PBEsol gives the neutral arsenic vacancy (site 2 of 5) in In6PAs5 (space group P1) (cell size N_atoms = 24) (remark: doubtful: the moment doesn't fit the electron count, so bands are partly filled on this k-mesh) a net spin magnetization integrated over the cell of 0.569 μ_B and a largest on-site spin moment of 0.076 μ_B.
PBE+rVV10L gives the (100) facet of AlGaInAs3 (space group Imm2) (d_slab = 8.2 Å) (remark: doubtful: it includes the strain energy of another functional's geometry) an E_surf of 0.69 J m⁻².
RPBE gives HfZr3TiN5 (space group Imm2) an atomic volume of 11.8 Å³ per atom.
PBEsol gives scandium incorporated on the vanadium sublattice in a sheet of VF4 (on 1 of 4 sublattice sites) an E_vac − E_F of 7.80 eV.
LDA gives As substituting for Se in TlSe (space group I4/mcm) (1 in 16) an a of 7.765 angstrom, a c of 6.885 angstrom, a mean dopant–neighbour distance over the 2 closest atoms of 2.673 angstrom and a ΔV/V (per-atom volumes) of -1.660 %.
PET-MAD-S 1.6 (machine-learned potential) gives Ga2InSb3 (space group I-4m2) a min. optical phonon freq. at Γ (imag. as negative) of 48.39 cm⁻¹.
LDA predicts that a 2D sheet of In2TeS (remark: doubtful: it includes the strain energy of another functional's geometry) has an E_mix (reference: InTe and InS sheets of the same type) of 11.41 meV per atom.
PBE gives the (11-20) surface of TiMoN2 (space group P-6m2) (8.5 Å film) an E_vac − E_F of 4.03 eV.
PBEsol gives the (010) surface of Cu2InAlO4 (space group C2/m) (6.1 Å film) a valence band maximum below the vacuum level of 4.79 eV.
PET-MAD-S 1.6+D3(BJ) (machine-learned potential) predicts that a sheet of BiSbS2I2 (space group Pmc21) (2 layers) has an energy of cleavage of 0.51 J m⁻².
MACE-MPA-0 (machine-learned potential) predicts that the (110) surface of AgSe (space group F-43m) (6.3 Å film) has an E_surf of 0.19 J m⁻².
PET-OMAD-S (machine-learned potential) predicts that lonsdaleite Si has an atomic volume of 20.0 Å³ per atom. In experiments on Si (Fd-3m), the volume is 20.02 Å³/atom (diffraction).
RPBE predicts that the (010) surface of In2GaAsSb2 (space group Imm2) (20.2 Å film) has an E_surf of 0.33 J m⁻².
PBE gives a 2D sheet of Bi2ZnTe4 (space group R-3m) (number of layers: 2) a CBM depth below vacuum of 4.43 eV.
PW91 gives Mn2ZnS4 (space group Fd-3m) a density of states N(E) averaged over approximately E_F ± 0.4 eV of 0.629 states/eV per atom, a spin polarization around the Fermi energy of -54.48 % and a largest on-site spin moment of 2.124 μ_B.
PBEsol predicts that SnIn (space group P63/mmc) (remark: doubtful) has a density of states N(E) averaged over approximately E_F ± 0.2 eV of 0.587 states/eV per atom and a Fermi-surface average of v_F of 10.23 10⁵ m/s.